DFT results

| crystal | symmetry | system | theory | remark | result | measured |
|---|---|---|---|---|---|---|
| hexagonal InTa$_4$C$_3$ | #194 | - | AM05 | - | density of states within about 0.4 eV of the Fermi level 0.274 states/eV per atom | - |
| Sr5IrSnN2 | P4/mmm | neutral N vacancy, 36-atom cell | r2SCAN | not the ground state | density of states within about 0.4 eV of the Fermi level 0.319 states/eV per atom; spin polarisation near the Fermi level -0.98 %; net spin moment of the cell 7.946 μB; largest spin moment on one atom 0.790 μB | - |
| purple plague (Al$_2$Au) | - | substitutional ruthenium impurity at the gold site, 1 in 8 | LDA | - | density of states within about 0.4 eV of the Fermi level 0.354 states/eV per atom | - |
| rhombohedral Ni$_4$SrO$_8$ | #166 | substitutional beryllium impurity at the oxygen site (site 1 of 2), 1 in 16 | HSE06 | doubtful: the cell isn't fully relaxed | density of states within about 0.4 eV of the Fermi level 0.071 states/eV per atom; spin polarisation near the Fermi level -2.39 %; net spin moment of the cell 6.995 μB; largest spin moment on one atom 1.732 μB | - |
| rhombohedral Y$_2$TeSe | #160 | substitutional bromine impurity at the selenium site, 1 in 7 | r2SCAN | doubtful | density of states within about 0.4 eV of the Fermi level 0.452 states/eV per atom | - |
| tetragonal GaTa$_4$P | #124 | substitutional zinc impurity at the gallium site, 1 in 4 | r2SCAN | - | density of states within about 0.4 eV of the Fermi level 0.509 states/eV per atom | - |
| tetragonal AgCuTi$_2$Zr$_2$ | #99 | - | HSE06 | - | density of states within about 0.4 eV of the Fermi level 0.556 states/eV per atom; shear modulus (Hill average) 46.91 GPa; Young's modulus (Hill average) 123.9 GPa; energy of mixing from ZrTiAg and ZrTiCu in the P4/nmm structure 6.396 meV/atom; Poisson's ratio (Hill average) 0.320; longitudinal speed of sound in a polycrystal 5.112 km/s | - |
| orthorhombic SnAu$_4$GeSb$_2$ | #74 | - | r²SCAN-L | - | density of states within about 0.4 eV of the Fermi level 0.423 states/eV per atom | - |
| trigonal NbGeC$_2$ | #156 | - | r2SCAN | - | density of states within about 0.4 eV of the Fermi level 0.305 states/eV per atom | - |
| monoclinic Sn$_7$Ge$_2$Si$_7$ | #3 | neutral tin on the germanium site, 32-atom cell | OFR2 | - | density of states within about 0.4 eV of the Fermi level 0.044 states/eV per atom | - |
| cubic BiCu$_3$O$_4$ | #223 | - | r2SCAN | - | density of states within about 0.4 eV of the Fermi level 0.410 states/eV per atom | - |
| orthorhombic Pd$_{11}$Mn | #71 | substitutional nickel impurity at the palladium site (site 2 of 5), 1 in 33 | r2SCAN | not the ground state | density of states within about 0.4 eV of the Fermi level 1.085 states/eV per atom; spin polarisation near the Fermi level -26.01 %; net spin moment of the cell 24.73 μB; largest spin moment on one atom 4.264 μB | - |
| cubic ZnMgCaBa | #216 | neutral calcium on the magnesium site, 32-atom cell | r2SCAN | - | density of states within about 0.4 eV of the Fermi level 0.839 states/eV per atom | - |
| trigonal Zr$_3$S$_3$Se$_2$Te | #156 | substitutional phosphorus impurity at the selenium site (site 2 of 2), 7.14% P | HISS | - | density of states within about 0.4 eV of the Fermi level 0.052 states/eV per atom | - |
| monoclinic SnCu$_4$Mn | #8 | - | r2SCAN | - | density of states within about 0.4 eV of the Fermi level 0.196 states/eV per atom; largest spin moment on one atom 4.325 μB | SnCu4Mn (F-43m): ordered moment 4.7 μB (for Mn, at 22 K, by neutron diffraction) |
| tetragonal CuTi$_2$H$_2$ | #139 | substitutional gold impurity at the copper site, 1 in 5 | r2SCAN | - | density of states within about 0.4 eV of the Fermi level 0.726 states/eV per atom | - |
| eta-Fe$_5$Si$_3$ | - | substitutional palladium impurity at the iron site (15-fold site), 1 in 20 | PBEsol | - | density of states within about 0.4 eV of the Fermi level 0.847 states/eV per atom; spin polarisation near the Fermi level -36.44 %; net spin moment of the cell 27.72 μB; largest spin moment on one atom 1.795 μB | - |
| monoclinic PtSTe | #11 | - | HSE06 | - | density of states within about 0.4 eV of the Fermi level 0.237 states/eV per atom | - |
| triclinic Ga$_6$N$_2$PAs$_3$ | #1 | - | r2SCAN | - | density of states within about 0.4 eV of the Fermi level 0.052 states/eV per atom | - |
| orthorhombic SnPt$_3$La$_2$Si$_4$ | #21 | substitutional lead impurity at the silicon site (site 2 of 3), 1 in 12 | AM05 | - | density of states within about 0.4 eV of the Fermi level 0.336 states/eV per atom | - |
| trigonal PtTiSe$_3$Te | #156 | neutral hydrogen interstitial, 24-atom cell | r²SCAN+rVV10 | - | density of states within about 0.4 eV of the Fermi level 0.461 states/eV per atom | - |
| tetragonal Zn$_2$Co$_2$Ir$_2$TiZr | #115 | - | r2SCAN | - | density of states within about 0.4 eV of the Fermi level 0.319 states/eV per atom | - |
| ZrMoSi4C6 | Pmm2 | Nb substituting for Zr, 1 in 4 | OFR2 | - | density of states within about 0.4 eV of the Fermi level 0.227 states/eV per atom | - |
| tetragonal AlZn$_2$Ti$_5$ | #139 | - | LDA | - | density of states within about 0.4 eV of the Fermi level 1.040 states/eV per atom | - |
| orthorhombic Pd$_2$Nb | #71 | substitutional tungsten impurity at the niobium site, 20% W | HSE12s | - | density of states within about 0.4 eV of the Fermi level 0.480 states/eV per atom | - |
| Ca2Ir2GeSi | P4mm | - | TM | - | density of states within about 0.4 eV of the Fermi level 0.475 states/eV per atom | - |
| Ir5Al6 | Immm | - | SOGGA | - | density of states within about 0.4 eV of the Fermi level 0.259 states/eV per atom | - |
| hexagonal Al$_3$Cu$_2$Ba | #191 | neutral interstitial aluminum, 36-atom cell | HSE06 | doubtful: a label or description may not fit the structure that was computed | density of states within about 0.4 eV of the Fermi level 0.270 states/eV per atom | - |
| rhombohedral Hf$_4$C$_3$S | #166 | neutral carbon on the sulfur site, 32-atom cell | HSE12s | - | density of states within about 0.4 eV of the Fermi level 0.186 states/eV per atom | - |
| triclinic W$_3$Ta$_2$S$_8$Se$_2$ | #1 | - | r2SCAN | - | density of states within about 0.4 eV of the Fermi level 0.218 states/eV per atom | - |
| Au2Sn3 | P63/mmc | neutral Sn vacancy (4-fold site), 40-atom cell | WC | - | density of states within about 0.4 eV of the Fermi level 0.411 states/eV per atom | - |
| rhombohedral AlTa$_2$C | #160 | - | r²SCAN+SOC | - | density of states within about 0.4 eV of the Fermi level 0.292 states/eV per atom | - |